Calculated properties

HSE06 (with PBE's spin-orbit coupling added) run on NiGe2Se4 in #10, gap: HSE06, wavelength: 1550, thickness: 500 finished: computed offset of the smallest direct gap above the band gap in the presence of spin-orbit interaction = 0.58 eV
PBEsol run on Ca3Cu2FeN4 in #115 finished: maximum local magnetic moment = 1.36 Bohr magnetons, magnetization = 0.00 T, Fermi-level spin polarization magnitude = 0.0 %, FM stabilisation energy against the most favourable competing order = -92 meV per magnetic atom
r²SCAN+rVV10 run on Cd2P3I in #15 finished: total (electronic + ionic) dielectric constant = 16.3
r²SCAN run on NaBF4 in #88 finished: decomposition energy (negative if stable) = 17 meV atom⁻¹
G₀W₀@r²SCAN run on Li3Ge4Cl11 in #2, start: r²SCAN finished: minimum direct band gap Eg (G0W0 on r2SCAN) = 4.52 eV, minimum direct gap minus fundamental gap from G0W0 on top of r2SCAN = 0.02 eV
PBEsol, Reuss's bound at 300 K run on Rh2Te3 in #148 finished: PBEsol-calculated K_Reuss at 300 K = 76 GPa
r²SCAN run on SnSb2 in #164 finished: formation energy from the elements = 0.06 eV per atom
r²SCAN run on SrPd in #221 finished: total magnetic moment per atom = 0.00 μB per atom
r²SCAN run on LaTh2Ni2 in #65, ISPIN = 1 finished: ρ_calc = 9.57 g/cc, cohesive energy = 5.29 eV per atom, Fermi-level density of states = 1.124 per eV per atom
r²SCAN run on Mg2SiO4 in #164 finished: total magnetic moment per atom = 0.00 μB per atom
HSE06 run on cubic ThO2 finished: computed minimum vertical gap between the valence and conduction bands = 6.23 eV; vs experiment: band gap = 6.0 eV (fluorite)
r²SCAN run on ScPtSn in #216 finished: formation energy from the elements = -1.11 eV per atom